Simulation summary

Compound & Symmetry & Theory & Cell volume per atom [Å3/atom] & expt. \\
\hline
tetragonal TlF & P4/nmm & rev-vdW-DF2 & 23 & volume = 21.91 Å³/atom (diffraction) \\